At the GGA-PBE level, LuV (R-3m) (fixed ScV cell) (remark: doubtful) shows a DOS at the Fermi level of 1.401 states/eV per atom and an average vF of 3.610 10⁵ m/s.
According to PBE+D3(BJ), MoVSSe3 (P3m1) ((0001)-plane biaxial strain: -1%) has a net spin moment of 0.1 μB/atom.
At the GGA-PBEsol level, Sr2FeWO6 (Fm-3m) shows a ρ_calc of 6.877 g/cc, an average nearest-neighbor distance of 2.109 Å, a lattice parameter a of 7.902 Å and a mean bond length between the Fe site and its 6 nearest neighbours of 2.026 Å.
Experimentally, DyNiGe2 (Immm) has a = 4.178, b = 8.864, c = 15.745 Å (293 K, diffraction, on the paper's own axes). At the GGA-PBE level, DyNiGe2 (Immm) shows a lattice parameter a of 4.176 Å, a lattice constant b of 8.520 Å and a unit-cell parameter c of 15.95 Å.
At the GGA-PBEsol level, cubic antiperovskite Ca3AsN shows a ρ_calc of 3.323 g/cc, an average nearest-neighbor distance of 2.550 Å, a lattice parameter a of 4.710 Å and a mean bond length between the As site and its 12 nearest neighbours of 3.331 Å.
According to GGA-PBEsol, LaPtZnGa (R3m) has a ρ_calc of 9.312 g/cc, an average nearest-neighbor distance of 2.686 Å, a lattice parameter a of 4.425 Å, a unit-cell parameter c of 14.80 Å and a mean bond length between the La site and its 11 nearest neighbours of 3.164 Å.
At the GGA-PBE level, Zr4Al2CN (P-3m1) shows a density of states within about 0.2 eV of the Fermi energy of 0.398 states/eV per atom.
According to GGA-PBE, HgCaSTe (P4/mmm) (at 1.5 gigapascals) has a lattice parameter a of 4.082 Å, a unit-cell parameter c of 6.383 Å, a ρ_calc of 6.250 g/cc, an average nearest-neighbor distance of 2.887 Å and a mean bond length between the Ca site and its 6 nearest neighbours of 2.988 Å.